Simulation summary

[rSCAN] silicon (Si) (No. 139): volume per atom = 14.2 Å³ per atom; vs lab value: Si (Fd-3m): volume 20.02 Å³/atom (diffraction)
[PBEsol] SnNi₂Sc₂Te (No. 160), pressurized to 9 GPa: volume per atom = 17.2 Å³ per atom
[PBEsol] ordered NbAs₀.₅P₀.₅ (No. 7), -1% [100] uniaxial strain: volume per atom = 16.3 Å³ per atom
[MACE-MPA-0 (machine-learned potential)] In₇P₅As₂ (No. 160), +2.4% [0001] uniaxial strain: volume per atom = 27.8 Å³ per atom